| formula | space group | case | functional | remark | result | measured |
|---|---|---|---|---|---|---|
| neodymium-doped AlN, hexagonal BN-like polymorph with planarity enforced, 16.7% cation-site doping | - | stress-free, Al₄₀Nd₈N₄₈ SQS supercell, one configuration | r2SCAN+rVV10 | not checked against measurements | lattice constant a 3.424 Å; lattice constant c 4.480 Å | - |
| (Mg, Sb) co-doped rutile TiO₂ with 1 Mg and 2 Sb on Ti sites in 8 formula units | - | lowest-energy config. found, stress = 0, s.g. Imm2, ideal-rutile axes a ≤ b | r2SCAN+rVV10 | not checked against measurements | lattice constant a 4.614 Å; lattice constant b 4.614 Å; lattice constant c 3.019 Å; volume per formula unit 32.14 Å³; largest deviation of a cell angle from 90° 0.4 degrees | - |
| calcium and vanadium co-doped AlN, rocksalt phase, at 4.17% and 2.08% of the cation sites, respectively | - | stress-free, Al₄₅Ca₂VN₄₈ SQS supercell, one configuration | r2SCAN+rVV10 | not checked against measurements | lattice constant a 4.078 Å | - |
| GaN (wurtzite), Li content 8.33% and Ta content 8.33% of cation sites | - | stress-free, Ga₄₀Li₄Ta₄N₄₈ SQS supercell, one configuration | HSE | not checked against measurements | lattice constant a 3.226 Å; lattice constant c 5.176 Å | - |
| layered hexagonal (held flat) Ga0.75Sc0.25N with B on 2.08% of the cation sites | - | stress-free, one quasi-random Ga35Sc12BN48 cell | r2SCAN+rVV10 | not checked against measurements | lattice constant a 3.391 Å; lattice constant c 4.615 Å | - |
| Cu₂HfIn | Fm3̄m, no. 225 | - | GGA-PBEsol | - | lattice constant a 6.3146 Å | a = 6.351 Å (single crystal, single-crystal X-ray diffraction) |
| ZrO₂:(Ba,Nb) in the polar Pca2₁ phase, on 3.12% and 6.25% of cation sites respectively | - | stress-free, Zr₂₉Nb₂BaO₆₄ SQS supercell, one configuration | GGA-PBEsol | not checked against measurements | lattice constant a 5.273 Å; lattice constant b 5.067 Å; lattice constant c 5.089 Å | - |
| wz-AlN with a cation-site Yb concentration of 8.33% | - | stress-free, Al₄₄Yb₄N₄₈ SQS supercell, one configuration | r2SCAN+rVV10 | not checked against measurements | lattice constant a 3.160 Å; lattice constant c 5.011 Å | - |
| rock salt AlN with Ga on 33.3% of the cation sites | - | stress-free, one quasi-random Al32Ga16N48 cell | r²SCAN | - | lattice constant a 4.103 Å | - |
| wz-GaN with a cation-site Sb concentration of 8.33% | - | stress-free, Ga₄₄Sb₄N₄₈ SQS supercell, one configuration | GGA-PBEsol | not checked against measurements | lattice constant a 3.221 Å; lattice constant c 5.251 Å | - |
| V2GaC | P63/mmc | - | r²SCAN | - | lattice constant a 2.9166 Å; lattice constant c 12.7855 Å | a = 2.93, c = 12.84 Å (MAX phase) |
| wurtzite AlN with Mg on 16.7% of the cation sites and Ti on 16.7% of the cation sites | - | (0001) film at +3% biaxial strain, one quasi-random Al32Mg8Ti8N48 cell | r²SCAN | not checked against measurements | lattice constant a 3.285 Å; lattice constant c 4.854 Å | - |
| polar orthorhombic (Pca21) HfO2 with Al on 6.25% of the cation sites, Si on 3.12% of the cation sites and compensating vacancies on 1.56% of the O sites | - | stress-free, one quasi-random Hf29Al2SiO63 cell | r2SCAN+rVV10 | not checked against measurements | lattice constant a 5.230 Å; lattice constant b 4.972 Å; lattice constant c 5.022 Å | - |
| GaN (wurtzite), Zn content 8.33% and Nb content 4.17% of cation sites | - | stress-free, Ga₄₂Zn₄Nb₂N₄₈ SQS supercell, one configuration | r²SCAN | not checked against measurements | lattice constant a 3.202 Å; lattice constant c 5.202 Å | - |
| Zn-doped Al₀.₇₅Sc₀.₂₅N in the planar-constrained layered hexagonal phase (6.25% cation substitution, compensating vacancies at 2.08% of N sites) | - | stress-free, Al₃₃Sc₁₂Zn₃N₄₇ SQS supercell, one configuration | GGA-PBEsol | not checked against measurements | lattice constant a 3.424 Å; lattice constant c 4.235 Å | - |
| Sb-doped polar orthorhombic Hf₀.₅Zr₀.₅O₂ (Pca2₁) with Sb on 12.5% of cation sites and charge-compensating vacancies on 3.12% of O sites | - | stress-free, Hf₁₄Zr₁₄Sb₄O₆₂ SQS supercell, one configuration | r²SCAN | not checked against measurements | lattice constant a 5.345 Å; lattice constant b 5.085 Å; lattice constant c 5.112 Å | - |
| LuCuSb₂ | P4/nmm, no. 129 | - | r²SCAN | - | lattice constant a 4.239 Å; lattice constant c 9.778 Å | - |
| Mg-doped rutile TiO₂ with 1 Mg replacing Ti and 1 O vacancy per 8 formula units | - | most energetically favorable configuration examined, (110) film with 0% biaxial misfit strain, symmetry Cm, ideal rutile parent-cell axes a ≤ b | GGA-PBEsol | not checked against measurements; for one orientation of the dopants | lattice constant a 4.610 Å; lattice constant b 4.610 Å; lattice constant c 2.974 Å; volume per formula unit 31.59 Å³; largest deviation of a cell angle from 90° 1.6 degrees | - |
| RuAl | Pm-3m | under a constant hydrostatic pressure of 4 GPa | RPBE | - | lattice constant a 3.001 Å | RuAl (Pm-3m) at ambient pressure: a = 2.992 Å (diffraction) |
| Ti₆Si₂B | P6̄2m, no. 189 | - | r²SCAN | - | lattice constant a 6.771 Å; lattice constant c 3.305 Å | a = 6.801, c = 3.338 Å (diffraction) |
| wurtzite AlN with Ca on 16.7% of the cation sites and Ti on 16.7% of the cation sites | - | (0001) film at +3% biaxial strain, one quasi-random Al32Ca8Ti8N48 cell | r²SCAN | not checked against measurements | lattice constant a 3.352 Å; lattice constant c 4.961 Å | - |
| Pt3Al | I4/mcm | - | r²SCAN | the lattice has imaginary phonons at 295 K in one or more functionals | lattice constant a 5.472 Å; lattice constant c 7.886 Å | - |
| HfO₂:Si (Pca2₁, Si on 6.25% of cation sites) | - | (001) layer biaxially strained by -2%, one Hf₃₀Si₂O₆₄ quasirandom cell, no configurational averaging | r2SCAN+rVV10 | not checked against measurements | lattice constant a 5.165 Å; lattice constant b 4.888 Å; lattice constant c 5.084 Å | - |
| w-ZnO with 4.17% Sn and 4.17% compensating vacancies on the cation sublattice | - | stress-free, Zn₄₄Sn₂O₄₈ SQS supercell, one configuration | r2SCAN+rVV10 | not checked against measurements | lattice constant a 3.256 Å; lattice constant c 5.114 Å | - |
| GaN (wurtzite), Be content 16.7% and Ti content 16.7% of cation sites | - | stress-free, Ga₃₂Be₈Ti₈N₄₈ SQS supercell, one configuration | r²SCAN | not checked against measurements | lattice constant a 3.152 Å; lattice constant c 5.068 Å | - |
| La-doped rocksalt Ga₀.₇₅Sc₀.₂₅N with 2.08% of the cation sites substituted | - | stress-free, Ga₃₅Sc₁₂LaN₄₈ SQS supercell, one configuration | DFT-LDA | not checked against measurements | lattice constant a 4.285 Å | - |
| Sc-doped rutile TiO₂ with 2 Sc replacing Ti and 1 O vacancy per 8 formula units | - | lowest arrangement found, (110) film clamped to the lattice of IrO2, space group Imm2, the ideal rutile cell's axes a ≤ b | DFT-LDA | not checked against measurements; for one orientation of the dopants | lattice constant a 4.502 Å; lattice constant b 4.502 Å; lattice constant c 3.141 Å; volume per formula unit 31.72 Å³; largest deviation of a cell angle from 90° 4.8 degrees | - |
| polar orthorhombic (Pca2_1) HfO₂, Y on 6.25% of cation sites, compensating O vacancies on 1.56% of O sites, uncompensated O vacancies on 1.56% of O sites | - | stress-free, Hf₃₀Y₂O₆₂ SQS supercell, one configuration | r2SCAN+rVV10 | not checked against measurements | lattice constant a 5.241 Å; lattice constant b 5.029 Å; lattice constant c 5.066 Å | - |
| zinc blende AlN with Nd on 8.33% of the cation sites | - | stress-free, one quasi-random Al44Nd4N48 cell | r²SCAN | not checked against measurements | lattice constant a 4.460 Å | - |
| (101̄0)-plane 180° domain wall of wz-Al₀.₇₅₀In₀.₂₅₀N | - | zigzag inversion domain boundary (IDB*), single random configuration of 216 sites | r2SCAN+rVV10 | - | lattice constant a (of a single domain) 3.207 Å; lattice constant c (of a single domain) 5.162 Å | - |
| magnesium and hafnium co-doped GaN, rocksalt phase, at 16.7% and 16.7% of the cation sites, respectively | - | stress-free, Ga₃₂Mg₈Hf₈N₄₈ SQS supercell, one configuration | GGA-PBEsol | not checked against measurements | lattice constant a 4.309 Å | - |
| wz-AlN with a cation-site Cr concentration of 25% | - | stress-free, Al₃₆Cr₁₂N₄₈ SQS supercell, one configuration | r2SCAN+rVV10 | not checked against measurements | lattice constant a 3.156 Å; lattice constant c 4.923 Å | - |